hybrid DFT (HSE06) predicts that rhombohedral Bi2TeS2 in No. 160 has a calculated bandgap of 1.15 eV.

hybrid DFT (HSE06) gives orthorhombic Cu2GeSe3 a mean atomic volume of 21.9 Å³ per atom. As measured, Cu2GeSe3 (Cc) has a volume of 21.48 Å³/atom (293 K, diffraction).

r2SCAN+rVV10 predicts that hexagonal ThO(CO3) in No. 190 has a K_0 of 161 GPa.

r2SCAN+rVV10 predicts that tetragonal Tb2Ge2O7 has a ΔE_f of -2.91 eV/atom.

hybrid DFT (HSE06) gives triclinic Sc2HfO5 in No. 2 a calculated smallest direct band-gap energy E_g,dir of 5.75 eV.

PET-MAD corrected by r2SCAN, by classical dynamics predicts that rhombohedral YCu3S3 in No. 148 (element: Cu, temperature: 600, vacancies: 0) (remark: from a line fitted to a curved Arrhenius plot) has an activation energy for Cu diffusion in the perfect crystal from MD with a DFT-corrected potential of 0.64 eV.

DFT (r2SCAN) predicts that trigonal Tl2S3(0001) in No. 156 (remark: may be polar) has an E_surf of 0.07 J m⁻².

DFT (r2SCAN) predicts that cubic Y7Ni22 in No. 225 has a total magnetic moment per atom of 0.15 μB/atom.

r2SCAN with spin-orbit coupling predicts that tetragonal Cs2Ca2BiSb in No. 99 has a Rashba character of the spin texture around the conduction band minimum in r²SCAN of 0.00 % and a valley splitting energy at the top of the valence band with the r2SCAN meta-GGA of 0.000 meV.

DFT (r2SCAN) predicts that tetragonal Au7Cd in No. 139 has a shear modulus μ of 19 GPa and a Young modulus of 53 GPa.

DFT (r2SCAN) predicts that NaBa8Al12SbO24 in Pm-3m has a calculated bandgap of 1.31 eV.

r2SCAN+rVV10 predicts that orthorhombic LaSI in No. 59 (NSP calculation) has a ΔE_f of -2.14 eV/atom.

r2SCAN+rVV10 predicts that trigonal HgTe4 in No. 152 has a ΔE_f of -0.06 eV/atom.

DFT (PBEsol) predicts that trigonal CsLaSi2Te2O12 in No. 147 has a total magnetic moment per atom of 0.00 μB/atom.

r2SCAN+rVV10 predicts that K13Ga19S32 in P1 has a mean atomic volume of 24.2 Å³ per atom.

DFT (r2SCAN) gives trigonal Y23Ir20 in No. 164 a K_0 of 112 GPa.

r2SCAN+rVV10 predicts that tetragonal SnTe3 in No. 123 has a shear modulus μ of 14 GPa and a Young modulus of 38 GPa.

hybrid DFT (HSE06) gives monoclinic NaCuS2 in No. 12 a calculated bandgap of 0.00 eV.

r2SCAN+rVV10 predicts that GdAg12Cd5AlSn5Te12Se12 in C2 (remark: the magnetic order is undecided) has a total magnetic moment per atom of 0.15 μB/atom.

DFT (r2SCAN) gives Cu3AuO4 in P2/m a largest local moment of 0.59 Bohr magnetons, a μ_0M of 0.00 T, an unsigned degree of spin polarisation at E_F of 0.00 % and an energy of the lowest non-ferromagnetic order relative to the ferromagnetic state of -30 meV per magnetic atom.

DFT (r2SCAN) predicts that tetragonal KU2S2F4(110) in No. 139 has a VBM depth below vacuum of 3.86 eV.

r2SCAN+rVV10 predicts that cubic RaBiO3 in No. 221 has a ΔE_f of -2.02 eV/atom.

DFT (r2SCAN) gives hexagonal AgAu6Sc7O14 in No. 176 a total magnetic moment per atom of 0.00 μB/atom.

DFT (r2SCAN) predicts that tetragonal BaNd2CuO5 in No. 127 has a theoretical density of 7.19 g/cm^3 and an E_hull (compound itself excluded from the hull) of -25 meV atom⁻¹.